DFT results

GGA-PBEsol predicts that AuNi₂Zn (#119) has a calculated energy band gap of 0.00 eV.

DFT-LDA predicts that SrSnSe₂ (#166) has a directional harmonic mean hole mass ⟨1/mh*⟩⁻¹ of 0.271 mₑ, a Voigt–Reuss–Hill shear modulus of 29.25 GPa, a VRH Young's modulus of 74.35 GPa, an elastic stiffness coefficient c11 of 88.52 GPa and an elastic stiffness coefficient c12 of 27.26 GPa.

optB86b-vdW predicts that NbZrSnSe6 (R3) (remark: doubtful: it includes the strain energy of another functional's geometry) has a heat of formation of -0.80 eV per atom.

DD-PBE0 gives ScKF₄ (#123) (in the unit cell of ScAgF₄) a calculated smallest valence-to-conduction band gap at the same k-point of 10.88 eV.

GGA-PBEsol predicts that calcium nitride hydride (#164) has a cell volume per atom of 15.7 Å³/atom. In experiments on Ca2NH (Fd-3m), the volume is 16.28 Å³/atom (293 K, diffraction).

r²SCAN gives ZnLi₃ (#139) a density of states within about 0.2 eV of the Fermi energy of 0.367 states/eV per atom, a mean Fermi speed of 8.928 10⁵ m/s, an unscreened plasma energy averaged over polarisation directions of 7.042 eV, an intraband plasma energy for polarisation parallel to the basal plane of 7.072 eV, an intraband plasma frequency ωp (E ∥ c) of 6.982 eV and a direction-averaged resistivity scaling figure of merit (ρ0λ) of 9.332 10⁻¹⁶ Ω m².

PET-OMAD-S (machine-learned potential) predicts that Sc₄InN₅ (#71) has a lowest ω_opt(Γ) (< 0 if imaginary) of 122.7 cm⁻¹.

WC gives ZrTiSi (I4/mmm) (+1.2% biaxial strain in the (001) plane) a density of states within about 0.2 eV of the Fermi energy of 1.024 states/eV per atom.

r²SCAN gives WRuNi₂ (#119) a heat of formation of -0.02 eV per atom.

r²SCAN gives Hf2CrN3 (Immm) (+0.75% biaxial strain in the (001) plane) a longest Cr–neighbour distance in the first coordination sphere of 2.257 angstrom and a lattice strain Δd/d0 of the (001) planes of -0.507 %.

r²SCAN gives β-W-type Nb₃In ((110)-plane biaxial strain: -0.5%) a density of states within about 0.2 eV of the Fermi energy of 1.443 states/eV per atom, a strain energy Es of -0.106 meV atom⁻¹ and a ⟨σ∥⟩ (tension positive) of 0.310 GPa.

r²SCAN predicts that SrAlF₆ (#225) ((001)-plane biaxial strain: +2.4%) has a density of states within about 0.2 eV of the Fermi energy of 1.735 states/eV per atom, a strain energy Es of 8.368 meV atom⁻¹ and a ⟨σ∥⟩ (tension positive) of 2.713 GPa.